Computed values

At the PBE+D3 level, CdZn3Se2Te2 (Cmm2, orthorhombic) shows an average volume per atom of 26.8 Å³/atom.
In experiments on CaAgAs (P-62m), the volume is 21.32 Å³/atom (diffraction). According to GGA-PBE, CaAgAs (P-62m) has an average volume per atom of 21.8 Å³/atom.
According to MACE-MPA-0 (machine-learned potential), In4AsP3 (P-43m, cubic) has an average volume per atom of 27.4 Å³/atom.
Experiment gives Mo (Im-3m) a volume of 15.57 Å³/atom (diffraction). At the optB88-vdW level, body-centered cubic Mo shows an average volume per atom of 15.8 Å³/atom.
At the rVV10 level, W2Nb2SeS3Te4 (P3m1, trigonal) shows an average volume per atom of 23.6 Å³/atom.
According to GGA-PBEsol, CoAgAl2 intermetallic (P4/mmm, tetragonal) has an average volume per atom of 13.6 Å³/atom.
According to rev-vdW-DF2, Al3BN4 (P-43m) has an average volume per atom of 9.3 Å³/atom.
According to CHGNet 0.3.0 (machine-learned potential), the aluminum indium nitride AlInN2 (R3m, rhombohedral) has an average volume per atom of 13.3 Å³/atom.
According to GGA-PBEsol, the hafnium titanium germanide HfTiGe2 (Amm2, orthorhombic) has an average volume per atom of 17.0 Å³/atom.
According to GGA-PBEsol, In5PAsSb3 (R3m, rhombohedral) has an average volume per atom of 31.4 Å³/atom.
According to GGA-PBEsol, Ag3SbO4 (P-43n) has an average volume per atom of 14.9 Å³/atom.
At the SevenNet-0 (machine-learned potential) level, BaSrCuWO6 (I-4) shows an average volume per atom of 13.6 Å³/atom.
According to GGA-PBE, CuPt-ordered InGaSb2 (R3m) has an average volume per atom of 33.3 Å³/atom.
According to GGA-PBEsol, the zirconium titanium oxide ZrTiO4 (C2/m, monoclinic) has an average volume per atom of 12.7 Å³/atom.
At the GGA-PBE level, Ag2In3 (P-3m1) shows an average volume per atom of 24.0 Å³/atom.
As measured, LaGa2 (P6/mmm) has a volume of 23.79 Å³/atom (diffraction). According to PET-OMat-S (machine-learned potential), LaGa2 intermetallic (P6/mmm, hexagonal) has an average volume per atom of 24.1 Å³/atom.
According to DFT-LDA, IrCo (R-3m) has an average volume per atom of 12.2 Å³/atom.
According to GGA-PBE, SnSi7 (P-43m) has an average volume per atom of 22.1 Å³/atom.
At the GGA-PBEsol level, Cd6Se3TeS2 (Cm, monoclinic) shows an average volume per atom of 27.9 Å³/atom.
At the SCAN level, CsK intermetallic (Pm-3m, cubic) shows an average volume per atom of 96.7 Å³/atom.
According to r²SCAN, Ba4I5Cl3 (Pm) has an average volume per atom of 38.6 Å³/atom.
Measurements on MgB2 (P6/mmm) find a volume of 9.68 Å³/atom (diffraction). At the GGA-PBE level, the magnesium boride MgB2 (Cmmm, orthorhombic) shows an average volume per atom of 9.6 Å³/atom.
According to DFT-LDA, the barium tin lead sulfide Ba2SnPbS4 (P2_1, monoclinic) has an average volume per atom of 27.7 Å³/atom.
At the PBE+D3(BJ) level, the tantalum rhenium sulfide TaReS4 (Pm, monoclinic) shows an average volume per atom of 17.6 Å³/atom.